Simulation summary

At the rSCAN level, BaSrTaNbO<sub>6</sub> (F-43m, No. 216) shows a DOS within ~0.2 eV of E<sub>F</sub> of 0.264 states/eV per atom. According to PET-OMat-S (machine-learned potential), BaSnO<sub>3</sub> (Pm-3m, No. 221) (pressurized to 12 GPa) has a VRH shear modulus G of 106.9 GPa, an isotropic Young's modulus in the Voigt–Reuss–Hill (VRH) scheme of 269.8 GPa, an elastic stiffness constant C<sub>11</sub> of 343.8 GPa, an elastic stiffness constant C<sub>12</sub> of 111.4 GPa, an elastic stiffness constant C<sub>44</sub> of 101.1 GPa and a Poisson's ratio (Voigt–Reuss–Hill average) of 0.262. Experiment gives BaSnO3 (Pm-3m) at ambient pressure a shear modulus of 99.9 GPa (polycrystal, 95% dense, ultrasonic pulse-echo), a Young's modulus of 244 GPa (powder, ultrasonic pulse-echo) and a Poisson's ratio of 0.221 (polycrystal, 95% dense, ultrasonic pulse-echo). According to hybrid DFT (HSE06), KNaPuCl<sub>6</sub> (Cm, No. 8) ((001) biaxial strain, ε = +1%) has a magnetic moment per atom of 0.4 Bohr magnetons per atom. According to SevenNet-l3i5 (machine-learned potential), eta-AuSn<sub>4</sub> (Ccce, No. 68) (+2.4% [100] uniaxial strain) has a total energy per atom referenced to zero strain of 1.027 meV/atom and a σ<sub>uniaxial</sub> (tensile > 0) of 0.521 GPa. At the DFT-PBEsol level, Pb<sub>2</sub>CSn (Ama2, No. 40) ((001) biaxial strain, ε = +0.5%) shows a DOS within ~0.2 eV of E<sub>F</sub> of 0.343 states/eV per atom, a total energy per atom referenced to zero strain of 0.268 meV/atom and a mean in-plane stress (negative in compression) of 0.527 GPa. According to MACE-MPA-0 (machine-learned potential), MnIrZn<sub>4</sub> (Immm, No. 71) (remark: not the ground state) has a formation energy from the elements of -0.1 eV atom⁻¹. At the DFT-PBEsol level, Na<sub>3</sub>TaF<sub>8</sub> (C2/c, No. 15) ((100) biaxial strain, ε = -1%) (remark: doubtful) shows an average electron effective mass of 7.00 m₀. According to SevenNet-l3i5 (machine-learned potential), LaCu (P63/mmc) (remark: doubtful: it relaxed to a cell whose proportions differ from the given one's by over 8%) has an elastic stiffness constant C<sub>44</sub> of 10.90 GPa, a Poisson's ratio (Voigt–Reuss–Hill average) of 0.380, a longitudinal sound velocity v<sub>l</sub> (polycrystalline) of 3.077 km/s, a polycrystalline transverse sound velocity of 1.352 km/s and an elastic Debye temperature θ<sub>D</sub> of 153.2 K. At the optB86b-vdW level, ThBi (P6<sub>3</sub>/mmc, No. 194) shows a formation energy from the elements of -0.5 eV atom⁻¹. At the DFT-PBEsol level, NaAuO<sub>2</sub> (Cmcm, No. 63) (+3% [010] uniaxial strain) shows a calculated lowest direct band-gap energy E<sub>dir</sub> of 1.505 eV. According to DFT (r2SCAN), InVO4 (I41/a) (on the lattice of ScVO4) (remark: doubtful) has a reciprocal of the direction-averaged inverse hole effective mass of 1.938 m₀. According to r2SCAN+D3(BJ), GaAlNP (Pmn2<sub>1</sub>, No. 31) has a strong-absorption onset (α = 10 μm⁻¹) of 2.692 eV, a R(589 nm) of 25.79 %, a refractive index at 589 nm of 3.056, an extinction coefficient k at 589 nm of 0.147, a refractive index at 193 nm of 2.415 and an extinction coefficient k at 193 nm of 2.204. At the DFT (r2SCAN) level, CaCoGe (C2/m, No. 12) (pressurized to 6 GPa) shows an atomic volume of 18 Å^3/atom. According to SevenNet-0 (machine-learned potential), Ca<sub>5</sub>Au<sub>4</sub>Cd (P4/mmm, No. 123) has a min. optical phonon freq. at Γ (imag. as negative) of 25.69 cm-1. At the GLLB-SC level, chalcopyrite CuGaTe2 (I-42d) (-1.5% uniaxial strain along [100]) shows an average electron effective mass of 0.07 m₀. At the evGW0@PBEsol level, K<sub>3</sub>Ag<sub>3</sub>SbAs (R3m, No. 160) (pressurized to 4.5 GPa) shows a calculated lowest direct band-gap energy E<sub>dir</sub> of 1.358 eV and a median energy of optical transitions of 3.364 eV.